With r2SCAN, we obtain for CeOs2RhB2 (space group Cmmm) a ΔHf of -0.55 eV/atom.

With r2SCAN+rVV10, we obtain for rhombohedral Li2Ce4N4Se3 (space group R3m, #160) a ΔHf of -1.78 eV/atom.

Calculations on Hf2Se (space group P63/mmc) with r2SCAN+rVV10 yield a volume of 20.6 A^3/atom.

Calculations on orthorhombic lithium imide (space group Cmcm, #63) with r2SCAN+rVV10 yield a volume of 7.6 A^3/atom.

With r2SCAN, we obtain for alpha-CsCl (space group Pm-3m) a computed band gap of 5.91 eV. When CsCl (Pm-3m) is measured, the band gap is 8.2 eV.

With r2SCAN, we obtain for sulvanite-type copper tantalum selenide a ΔHf of -0.60 eV/atom.

With VASP (PBEsol with hybrid band edges), we obtain for InSe:P (N_P = 10^18.1 cm⁻³, T_growth = 650 °C, anion share = 1) (remark: in holes, at the solubility limit) a log₁₀ of the upper limit on doping in cm⁻³ of 1.273.

Calculations on rhombohedral germanium telluride with vdW-DF3-opt2 yield a volume of 27.4 A^3/atom. Experimentally, GeTe (Fm-3m) has a volume of 27.27 Å³/atom (diffraction).

Calculations on Br/Si(111) at −3% strain with our DFT code (LDA) yield a reaction energy for surface grafting of -0.699 eV per site.

Calculations on rhombohedral Lu9Sc3Ga20O48 (space group R32, #155) with r2SCAN yield a net spin moment of 0.00 μ_B/atom.

With r2SCAN, we obtain for the (103) facet of tetragonal CsNi2Sb2 (space group I4/mmm, #139) (spin-paired calculation) (remark: perhaps lowered by a distortion) an E_surf of 0.36 J/m2.

Calculations on orthorhombic Tb2TiN2S2 (space group Cmce, #64) with r2SCAN yield a ΔHf of -2.10 eV/atom.